monoclinic Co1 F4 Zn1 (C2/c, monoclinic) by HSE06 => calculated least direct gap 4.97 eV
monoclinic C7H7N5 (P2_1/c, monoclinic) by HSE06 => calculated least direct gap 3.53 eV, calculated band gap with spin-orbit coupling 3.48 eV
YbNp(PO4)2 (C2) by HSE06 => calculated least direct gap 0.64 eV
Na2CdCoO4 (I-4) by HSE06 => calculated least direct gap 2.53 eV
KSr2TaO5 (Immm) by r2SCAN => calculated least direct gap 3.96 eV, calculated band gap with spin-orbit coupling 3.81 eV
triclinic C12H9NO3 (P-1, triclinic) by r²SCAN+rVV10 => calculated least direct gap 1.68 eV
NaTl2TiBr6 (P-1) by HSE06 => calculated least direct gap 2.62 eV, calculated band gap with spin-orbit coupling 2.39 eV
orthorhombic sodium tetrathiotantalate (Na3TaS4) (Fdd2, orthorhombic) by HSE06 => calculated least direct gap 3.62 eV, calculated band gap with spin-orbit coupling 3.61 eV, calculated least direct gap with spin-orbit coupling 3.61 eV
monoclinic B36 C1 Sc2 Si9 (Cm, monoclinic) by r2SCAN => calculated least direct gap 1.07 eV
triclinic C13H9N3O6S2 (P-1, triclinic) by HSE06 => calculated least direct gap 2.41 eV, calculated band gap with spin-orbit coupling 2.38 eV
orthorhombic Ir1 K1 N2 Na2 (Pnnm, orthorhombic) by HSE06 => calculated least direct gap 3.48 eV, calculated band gap with spin-orbit coupling 3.28 eV, calculated least direct gap with spin-orbit coupling 3.40 eV
tetragonal Br5 Fr2 I1 Nb1 (I4mm, tetragonal) by r²SCAN+rVV10 => calculated least direct gap 0.18 eV, calculated band gap with spin-orbit coupling 0.18 eV
tetragonal neodymium vanadate by GW (G₀W₀@r²SCAN) (remark: 4f levels left out) => calculated least direct gap 5.25 eV, quasiparticle weight at valence top 0.75, quasiparticle weight at conduction bottom 0.77; vs experiment: optical gap = 3.72 eV (at room temperature, by reflectance and optical absorption, on a single crystal)
CaTi2S4 (P-1) by HSE06 => calculated least direct gap 1.11 eV
CoCrPaO6 (P-1) by HSE06 => calculated least direct gap 2.15 eV, calculated band gap with spin-orbit coupling 2.06 eV
monoclinic Ag2 Ba1 F6 Mg1 (P2_1/c, monoclinic) by HSE06 => calculated least direct gap 4.27 eV, calculated band gap with spin-orbit coupling 4.09 eV
triclinic Na3 Ni1 O3 (P-1, triclinic) by HSE06 => calculated least direct gap 3.19 eV
monoclinic SnCl2·2H2O (P2_1/c, monoclinic) by r²SCAN+rVV10 => calculated least direct gap 4.27 eV, calculated band gap with spin-orbit coupling 4.13 eV
Y2OI3 (C2/m) by HSE06 => calculated least direct gap 1.41 eV, calculated band gap with spin-orbit coupling 0.90 eV, calculated least direct gap with spin-orbit coupling 1.39 eV
monoclinic Ge1 Pb1 S4 Tl2 (P2_1/c, monoclinic) by HSE06 => calculated least direct gap 2.51 eV, calculated band gap with spin-orbit coupling 2.12 eV, calculated least direct gap with spin-orbit coupling 2.18 eV
triclinic C7H15B10CoS2 (P-1, triclinic) by HSE06 => calculated least direct gap 2.68 eV
monoclinic Ga1 In1 Se3 (P2_1/m, monoclinic) by HSE06 => calculated least direct gap 1.95 eV, calculated band gap with spin-orbit coupling 1.87 eV
KNa2RuCl6 (R3) by HSE06 => calculated least direct gap 2.19 eV
TlCdSbCl6 (P312) by HSE06 => calculated least direct gap 3.90 eV, calculated band gap with spin-orbit coupling 3.50 eV, calculated least direct gap with spin-orbit coupling 3.75 eV